formula  symmetry  system  theory  remark  result  lab value
KH3F4  R-3c  -  PET-MAD-S 1.6 (machine-learned potential)  doubtful: it relaxed to a cell whose proportions differ from the given one's by over 8%  mean atomic volume 11.5 Å³/atom  volume = 11.86 Å³/atom (diffraction)
rhombohedral ordered SnSi1.5Ge1.5C  No. 160  -  PBEsol  -  unit-cell parameter a 3.741 Å; lattice constant c 47.08 Å; mass density 4.922 g/cc; mean nearest-neighbour (NN) spacing 2.199 Å; shortest Sn nearest-neighbour distance 2.170 Å; longest center-to-vertex distance in the Sn coordination polyhedron 2.271 Å  -
cubic S (sulfur)  No. 221  -  vdW-DF-cx  -  compression modulus 93 GPa  S (orthorhombic, Fddd): bulk modulus = 7.7 GPa
orthorhombic Sc3Co2Ge3  No. 63  +1% biaxial strain in the (001) plane  r2SCAN  -  mean atomic volume 16.5 Å³/atom  unstrained Sc3Co2Ge3 (Cmcm): volume = 16.76 Å³/atom (diffraction)
monoclinic ordered W0.75Mo0.25  No. 10  -1.5% uniaxial strain along [100]  WC  -  density of states within about 0.2 eV of the Fermi energy 0.502 states/eV per atom  -
cubic AuIn2  No. 225  -  PW91+SOC  -  density of states within about 0.2 eV of the Fermi energy 0.343 states/eV per atom  -
monoclinic CoIrSi2  No. 4  -  PBEsol  -  mean atomic volume 12.0 Å³/atom  -
trigonal ordered Hf0.5Ti0.5SnO4  No. 156  -  PBE  -  unit-cell parameter a 6.230 Å; lattice constant c 10.20 Å; mass density 2.866 g/cc; mean nearest-neighbour (NN) spacing 1.883 Å; shortest Hf nearest-neighbour distance 1.924 Å; longest center-to-vertex distance in the Hf coordination polyhedron 1.942 Å  -
orthorhombic Ti2CSi  No. 25  +2.4% biaxial strain in the (001) plane  PBEsol  -  unit-cell parameter a 2.864 Å; cell length b 3.027 Å; lattice constant c 6.329 Å; mass density 4.110 g/cc; mean nearest-neighbour (NN) spacing 2.276 Å; shortest Ti nearest-neighbour distance 2.114 Å  -
Ba2CaNb3O9  Cmmm  -  PET-OMAD-S (machine-learned potential)  -  mean atomic volume 13.3 Å³/atom  -
normal spinel magnesium orthotitanate  -  -  PET-OMAD-S (machine-learned potential)  -  mean atomic volume 10.5 Å³/atom  -
rhombohedral RbLuSe2  No. 166  +6.75% shear strain between [11-20] and [1-100]  PBE  -  mean nearest-neighbour (NN) spacing 2.949 Å; shortest Lu nearest-neighbour distance 2.805 Å; longest center-to-vertex distance in the Lu coordination polyhedron 2.900 Å  -
orthorhombic MnTiO3 (manganese titanate)  No. 74  -  PBEsol  not the ground state  formation enthalpy -2.31 eV/atom  MnTiO3 (R-3): formation enthalpy = -1359 kJ/mol, or -2.817 eV/atom (298 K, Kubaschewski's thermochemical tables)
trigonal PbSi2CGe2  No. 156  on the lattice of HfSi2CGe2  LDA  -  density of states within about 0.2 eV of the Fermi energy 0.261 states/eV per atom  -
GaN (gallium nitride)  -  +2.4% biaxial strain in the (11-20) plane, other dimensions held  PBE  without LO-TO splitting  maximum zone-center phonon frequency (no LO-TO splitting) 610 1/cm  unstrained GaN (P63mc): highest zone-centre phonon = 692 cm⁻¹ (300 K, inelastic x-ray scattering)
tetragonal BaPbZrRuO6  No. 99  -  SevenNet-0 (machine-learned potential)  -  frequency of the lowest Γ-point optical mode (negative values denote imaginary frequencies) -33.47 1/cm  -
rhombohedral Ba2Zr7O16  No. 148  -  MACE-MPA-0 (machine-learned potential)  -  formation enthalpy -3.44 eV/atom  -
rhombohedral TiTa2Nb2N5  No. 160  at 12 GPa  r2SCAN  -  density of states within about 0.2 eV of the Fermi energy 0.422 states/eV per atom  -
monoclinic ordered In0.625Al0.25Ga0.125Te  No. 5  -  optB86b-vdW  doubtful: it includes the strain energy of another functional's geometry  formation enthalpy -0.31 eV/atom  -
O3-NaTiO2  -  -  PBEsol  -  mass density 4.114 g/cc; mean nearest-neighbour (NN) spacing 2.127 Å; unit-cell parameter a 2.956 Å; lattice constant c 16.46 Å; average Ti-site bond length (6 nearest neighbors) 2.058 Å  a = 3.037, c = 16.26 Å (powder XRD)
orthorhombic ordered In0.4Ga0.4Al0.2Sb  No. 44  +3% biaxial strain in the (001) plane, other dimensions held  SevenNet-l3i5 (machine-learned potential)  -  strain energy 13.45 meV atom⁻¹; average in-plane stress (σ_xx + σ_yy)/2 (tensile > 0) 2.113 GPa  -
trigonal MgZn5O6  No. 156  +1% biaxial strain in the (0001) plane  rigid-ion Morse (force field)  -  mean atomic volume 11.8 Å³/atom  -
tetragonal ordered Ba0.5Sr0.5HfO3  No. 123  at 4.5 GPa  r2SCAN  doubtful  unit-cell parameter a 5.802 Å; lattice constant c 4.100 Å; mean nearest-neighbour (NN) spacing 2.219 Å; average Hf-site bond length (6 nearest neighbors) 2.051 Å  -
rhombohedral BiAl3O6  No. 146  -  BLYP  -  mean atomic volume 10.8 Å³/atom  -